Task: estimate the r2SCAN meta-GGA result for HfZr$_5$N$_6$ (P$\bar{6}$m2, No. 187) (-1% isotropic strain within the (10$\bar{1}$0) plane).
Answer: volume 11.8 Å³/atom

Task: estimate the DFT (PBEsol) result for Al$_3$Ga$_2$PAs$_4$ (R3m, No. 160).
Answer: mean electron effective mass 0.34 m_e

Task: estimate the LAK result for NaYbS2 (R-3m) (-1% uniaxial strain along [0001]).
Answer: volume 21.8 Å³/atom
Experimentally, unstrained NaYbS2 (R-3m) has a volume of 21.68 Å³/atom (293 K, diffraction).

Task: estimate the GFN1-xTB (tight binding) result for rock-salt silver bromide (Fm$\bar{3}$m, No. 225) (remark: doubtful).
Answer: hole mass (harmonic mean over directions) 0.695 m_e
In experiments on it, the hole mass is 0.79 m_e (single crystal, polaron mass; one of two values from band anisotropy, cyclotron resonance).